| compound | space group | system | theory | result | measured |
|---|---|---|---|---|---|
| Sr₂Al₂SiO₇ | P2₁, monoclinic | - | r²SCAN | ΔE_f -3.33 eV per atom | Sr2Al2SiO7 (P-421m): formation enthalpy = -941.83 kcal/mol, or -3.4035 eV/atom (298 K) |
| ScSe2 | C2/m | - | r²SCAN | ΔE_f -1.54 eV per atom | - |
| TiNb₄C₄ | I4/m, tetragonal | (001) facet | r²SCAN | E_vac − E_F 3.73 eV | - |
| Fe₁₅NiP₆₄ | C2, monoclinic | - | r²SCAN | B_0 143 GPa | - |
| BaAgSF | P4/nmm | - | r²SCAN | net magnetization 0.00 Bohr magnetons per atom | - |
| BiScSe₃ | P2₁/m, monoclinic | - | G0W0 with spin-orbit coupling | calculated VBM–CBM gap 1.22 eV | - |
| Cd₃BeTe₄ | P-43m, cubic | H interstitial defect | the study of a defect in DD-RSH-CAM (with r2SCAN+rVV10's lattice and size correction) | defect acceptor level above the VBM (DD-RSH-CAM) 1.14 eV; DD-RSH-CAM depth of the defect's deepest level from the nearer band edge 1.14 eV; depth of the hydrogen interstitial donor level below the conduction band edge, from DD-RSH-CAM 1.26 eV; DD-RSH-CAM formation energy of H_i⁺ at the VBM referenced to H₂ gas 0.93 eV | - |
| CoB (cobalt monoboride) | Pnma, orthorhombic | - | BEEF-vdW | cell volume per atom 7.8 Å³ per atom | volume = 7.86 Å³/atom (diffraction) |
| Ra₃Sn₂O₇ | I4/mmm, tetragonal | - | HSE06 | calculated smallest direct gap 3.32 eV | - |
| Cr₄Al₁₃Si₄ | F-43m, cubic | compare: mixture | RPBE | volume calculated with the RPBE functional 15.74 Å³ per atom; formation energy computed using the RPBE functional -0.166 eV per atom; maximum atomic moment m_max at the RPBE level 0.38 Bohr magnetons | - |
| SnS₂ (tin disulfide) | Fd-3m, cubic | Co interstitial defect | the study of a defect (r2SCAN, against HSE06's band edges) | energy of formation of the defect with the Fermi energy at the gap centre, in the growth limit that favours it -0.64 eV; formation energy of the interstitial with the Fermi level at midgap, referenced to the pure element -1.27 eV | - |
| CdI2-type VI2 | P-3m1 | (0001) surface | r2SCAN+rVV10 | E_surf 0.12 J/m^2 | - |